DFT results

With DFT (r2SCAN), we obtain for Mo2NbTa3 in P4/mmm a lattice constant a of 3.229 angstrom, a c lattice constant of 9.839 angstrom, a volumetric mass density of 13.39 g/cm^3 and a nearest-neighbor distance averaged over all atoms of 2.788 angstrom. With DFT (r2SCAN), we obtain for P2Rb2Si in Ibam (keeping the K2SiP2 lattice) a nearest-neighbor distance averaged over all atoms of 2.690 angstrom and an average nearest-neighbor distance at the 10-coordinate Rb site of 3.471 angstrom. Calculations on Cu2GaSc in P4/mmm with DFT-PBEsol yield a lowest optical-branch frequency at the BZ center (negative for an imaginary mode) of 114.7 cm⁻¹. With DFT-PBEsol, we obtain for Au2Ga2S3Se in Cm a CBM effective mass of 0.85 mₑ. Calculations on NiIr2 in P-3m1 with hybrid DFT (HSE06) yield a DOS near EF (about ±0.2 eV) of 0.512 states/eV per atom, a degree of spin polarisation around EF of 8.22 % and a largest atomic spin magnetic moment of 1.261 μB. Calculations on B8MgTa3 in P6/mmm with DFT-PBEsol yield a lowest optical-branch frequency at the BZ center (negative for an imaginary mode) of 87.55 cm⁻¹. With DFT-PBEsol, we obtain for CN2Na2 in C2/m a lowest optical-branch frequency at the BZ center (negative for an imaginary mode) of 128.1 cm⁻¹, an orientationally averaged electronic relative permittivity εr,∞ of 2.778 and a long-wavelength index of refraction (isotropic average) of 1.667. With hybrid DFT (HSE06), we obtain for marcasite-type RuSb2 a calculated electronic band gap of 0.49 eV. In the lab, it shows a band gap of 0.29 eV (marcasite, single crystal, electrical resistivity). Calculations on TaW3 in Immm (-2% (001) biaxial strain) with PET-OMAD-S (machine-learned potential) yield a lowest optical-branch frequency at the BZ center (negative for an imaginary mode) of 131.2 cm⁻¹. With bond-order (force field), we obtain for zinc-blende CdSe in F-43m (+3% (111) biaxial strain) a cell volume per atom of 28.6 Å3/atom. Measurements on unstrained CdSe (P63mc) find a volume of 28.05 Å³/atom (diffraction). With DD-r²SCANH, we obtain for GdCuO2 in P63/mmc (-1% biaxial strain in the (0001) plane) a net magnetization of 1.75 μ_B/atom. Calculations on HfIn4Ta in P4/mmm (biaxially strained by +2% in the (001) plane, cell otherwise fixed) with rev-vdW-DF2 yield a DOS near EF (about ±0.2 eV) of 0.522 states/eV per atom, an elastic strain energy of 10.52 meV atom⁻¹ and a mean in-plane stress (negative in compression) of 3.483 GPa.